Simulation summary

formula & space group & experiment & method & result \\
\hline
Cs4HTeBr & #107 & - & HSE06 & calculated least direct gap 2.76 eV; calculated band gap with spin-orbit coupling 2.52 eV; calculated least direct gap with spin-orbit coupling 2.52 eV \\
sodalite-type Ca4Al6WO16 & #217 & - & HSE06 & calculated least direct gap 5.54 eV; calculated band gap with spin-orbit coupling 5.54 eV; calculated least direct gap with spin-orbit coupling 5.54 eV \\
Ag3VSeS3 & #160 & - & HSE06 & calculated least direct gap 1.93 eV; calculated band gap with spin-orbit coupling 1.68 eV \\
C30H20Cu4N2O16 & #2 & - & HSE06 & calculated least direct gap 3.42 eV \\
ThPtSn & F-43m & - & HSE06 & calculated least direct gap 1.24 eV; calculated band gap with spin-orbit coupling 0.95 eV; calculated least direct gap with spin-orbit coupling 1.13 eV \\
Tl5CeSe4 & #12 & - & HSE06 & calculated least direct gap 1.68 eV \\
Ba2SiSe5 & Cm & - & HSE06 & calculated least direct gap 1.82 eV; calculated band gap with spin-orbit coupling 1.68 eV \\
CsIn2TiBr6 & Cm & - & r²SCAN+U+rVV10 & calculated least direct gap 0.71 eV \\
Cs2NpBr4F2 & C2/m & - & HSE06 & calculated least direct gap 3.26 eV \\
Ba2V2O7 & P-1 & band gap = 3.09 eV (powder, UV-visible absorption edge) & HSE06 & calculated least direct gap 5.18 eV; calculated band gap with spin-orbit coupling 5.15 eV \\
NaGaMo2O8 & #15 & - & HSE06 & calculated least direct gap 5.33 eV; calculated band gap with spin-orbit coupling 5.18 eV \\
Mg3(OH)2F4 & #58 & - & HSE06 & calculated least direct gap 7.86 eV; calculated band gap with spin-orbit coupling 7.86 eV \\
SrIn2P2 & #194 & - & HSE06 & calculated least direct gap 1.02 eV; calculated band gap with spin-orbit coupling 1.02 eV \\
Sr3CaN2I2 & #8 & - & HSE06 & calculated least direct gap 2.97 eV; calculated band gap with spin-orbit coupling 2.96 eV; calculated least direct gap with spin-orbit coupling 2.96 eV \\
NH4FeMo2O8 & #62 & - & HSE06 & calculated least direct gap 3.83 eV \\
Na2MnCr2Se6 & C2/m & - & r²SCAN & calculated least direct gap 0.47 eV \\
Yb3OSF5 & #6 & - & HSE06 & calculated least direct gap 2.17 eV \\
Rb2PaSnSe4 & #10 & - & HSE06 & calculated least direct gap 1.82 eV \\
TlAg2AsS4 & I222 & - & HSE06 & calculated least direct gap 1.89 eV; calculated band gap with spin-orbit coupling 1.63 eV; calculated least direct gap with spin-orbit coupling 1.89 eV \\
Ag2CrO5 & #15 & - & r²SCAN & calculated least direct gap 0.16 eV \\
Th2N2Po & #139 & - & HSE06 & calculated least direct gap 2.07 eV; calculated band gap with spin-orbit coupling 1.22 eV; calculated least direct gap with spin-orbit coupling 1.31 eV \\
C15H11IO4 & P-1 & - & HSE06 & calculated least direct gap 3.70 eV; calculated band gap with spin-orbit coupling 3.59 eV; calculated least direct gap with spin-orbit coupling 3.62 eV \\
AgS2O6Cl2 & #2 & - & HSE06 & calculated least direct gap 2.18 eV \\
Rb2NaZrCl6 & Fm-3m & - & HSE06 & calculated least direct gap 1.65 eV \\